Computed values

DFT (r2SCAN) run on LaTaO4 [P2/c] finished: ΔEf = -3.52 eV/atom
PBE0 run on KBrF4 [P4/mmm] finished: mean atomic volume = 19.9 Å³ per atom [experiment: KBrF4 (I4/mcm): volume 17.61 Å³/atom (diffraction)]
DFT (r2SCAN) run on ordered Sr0.5Ca0.5F2 [Pnma] finished: ΔEf = -4.19 eV/atom
DFT (r2SCAN) run on YPaPt2 [Pmn21] finished: ΔEf = -1.17 eV/atom
r2SCAN+rVV10 run on AgRhF6 [P42/mcm] (remark: the magnetic order is undecided) finished: largest atomic magnetic moment = 0.93 μB, saturation magnetic polarisation Js = 0.23 T, spin polarization ratio at the Fermi energy (absolute value) = 100 %, E(lowest non-FM order) − E(FM) = 0.9 meV per magnetic atom
r2SCAN+rVV10 run on TlF [P63/m] finished: mass density = 7.90 g/cm³, atomization energy per atom = 3.44 eV/atom [experiment: TlF (Pbcm): density 8.23 g/cm³ (277 K), cohesive energy 582 kJ/mol (heats of formation)]
r2SCAN+rVV10 run on KInSe2 [R-3m] finished: mean atomic volume = 26.9 Å³ per atom [experiment: KInSe2 (C2/c): volume 31.17 Å³/atom (diffraction)]
r2SCAN+rVV10 run on LaBi2I5 [P21/m] finished: magnetization M = 0.00 μB per atom
r2SCAN+U run on Li2MoO3 [C2/m] finished: ΔEf = -2.16 eV/atom
DFT (r2SCAN) run on Nb2CrB6 [P6/mmm] finished: bulk modulus = 264 GPa
r2SCAN+rVV10 run on ordered Rb0.5Na0.5Te [P63/mmc] finished: magnetization M = 0.00 μB per atom
DFT (r2SCAN) run on BaSi [Cmcm] finished: bulk modulus = 35 GPa
r2SCAN+U run on LiFeO(SO4) [Pnma] finished: mass density = 3.38 g/cm³, energy above the convex hull of competing phases = 67 meV atom⁻¹
r2SCAN+rVV10 run on LiGeBr3 [R3c] finished: magnetization M = 0.00 μB per atom
DFT (r2SCAN) run on B3PS3 [C2221] finished: magnetization M = 0.00 μB per atom
DFT (r2SCAN) run on Lu3Y2AgAu4 [R-3m] finished: mass density = 11.94 g/cm³, energy above the convex hull of competing phases = 18 meV atom⁻¹, atomization energy per atom = 4.58 eV/atom, total DOS at the Fermi energy = 0.48 per eV per atom
DFT (r2SCAN) run on Mn2Ge [P-62m] finished: largest atomic magnetic moment = 3.41 μB, saturation magnetic polarisation Js = 1.73 T, spin polarization ratio at the Fermi energy (absolute value) = 61 %, E(lowest non-FM order) − E(FM) = 57.6 meV per magnetic atom
r2SCAN+rVV10 run on K2Mn2OSe2 [I4/mmm] finished: mass density = 4.07 g/cm³, energy above the convex hull of competing phases = 62 meV atom⁻¹, atomization energy per atom = 3.84 eV/atom
DFT (r2SCAN) run on NbV2B2 [P4/mbm] finished: mass density = 6.67 g/cm³, energy above the convex hull of competing phases = 29 meV atom⁻¹, atomization energy per atom = 6.39 eV/atom, total DOS at the Fermi energy = 0.33 per eV per atom
r2SCAN+rVV10 run on TlPO3 [P-421c] finished: mass density = 6.06 g/cm³, energy above the convex hull of competing phases = -98 meV atom⁻¹, atomization energy per atom = 4.90 eV/atom
HSEsol run on Cs2PtH2 [P63/mmc] finished: calculated smallest direct band-gap energy Eg,dir = 2.97 eV, mass density = 6.20 g/cm³
r2SCAN+rVV10 run on BeGeAs2 [I-42d] finished: mass density = 4.90 g/cm³, atomization energy per atom = 3.76 eV/atom
hybrid DFT (HSE06) run on RaCd2As2 [P-3m1] finished: calculated band gap Eg = 0.66 eV
r2SCAN+rVV10 run on CuMn2GaTe4 [I-42m] finished: largest atomic magnetic moment = 4.28 μB, saturation magnetic polarisation Js = 0.00 T, E(lowest non-FM order) − E(FM) = -85 meV per magnetic atom
DFT (r2SCAN) run on ScUO4 [P21/c] finished: mean atomic volume = 13.6 Å³ per atom
DFT-PBE run on Zr3Al [Pm-3m] finished: ΔEf = -0.30 eV/atom
HSEsol run on Rb2MgS2 [Ibam] finished: mean atomic volume = 29.3 Å³ per atom
r2SCAN+rVV10 run on Bi3O4Cl [C2/c] finished: shear modulus μ = 25 GPa, Young's modulus = 63 GPa
DFT (r2SCAN) run on ordered Hf0.5Zr0.5O2 [P21] finished: clamped-ion permittivity ε∞ computed with the r2SCAN functional = 4.86
DFT-PBE run on Eu2NbMoN4 [P2/m] finished: magnetization M = 1.56 μB per atom
hybrid DFT (HSE06) run on K3Bi2Cl9 [P321] finished: calculated smallest direct band-gap energy Eg,dir = 4.17 eV
a learned potential, on a structure that the potential relaxed and DFT didn't run on NaCoGeO4 [P-6] finished: equilibrium volume V0 from ML force field relaxation only (no DFT relaxation) = 9.20 Å³ per atom, MLIP formation energy (MLIP-relaxed structure, no DFT relaxation) = -1.762 eV/atom, machine-learned force field energy above the hull of competing phases (MLFF-optimised geometry, not optimised by DFT) = 43 meV atom⁻¹